Calculated properties

AlInSc2N4 (I-4m2), +0.8% isotropic strain within the (100) plane | DFT-PBEsol (remark: without LO-TO splitting) | highest optical phonon frequency at Γ: 586 1/cm
WRuN2 (R-3m) | PET-OMAD-S (machine-learned potential) (remark: without LO-TO splitting) | highest optical phonon frequency at Γ: 488 1/cm
L10 NiFe (P4/mmm) | CHGNet 0.3.0 (machine-learned potential) (remark: without LO-TO splitting) | highest optical phonon frequency at Γ: 155 1/cm
Cd2ZnSeTe2 (P3m1), +0.75% biaxial strain in the (0001) plane | PET-OMAD-S (machine-learned potential) (remark: without LO-TO splitting) | highest optical phonon frequency at Γ: 188 1/cm
Cu3AsSe3 (R3c) | SevenNet-l3i5+D3(BJ) (machine-learned potential) (remark: without LO-TO splitting) | highest optical phonon frequency at Γ: 220 1/cm
cupric oxide (CuO), nanosheet | DFT-PBEsol (remark: doubtful; without LO-TO splitting) | highest optical phonon frequency at Γ: 535 1/cm
corundum-type indium oxide (R-3c) | DFT-PBE (remark: without LO-TO splitting) | highest optical phonon frequency at Γ: 566 1/cm [measured: highest zone-centre phonon 590.3 cm⁻¹ (powder, room-temperature Raman scattering)]
SrSn2As2 (R-3m) | DFT-r2SCAN (remark: without LO-TO splitting) | highest optical phonon frequency at Γ: 194 1/cm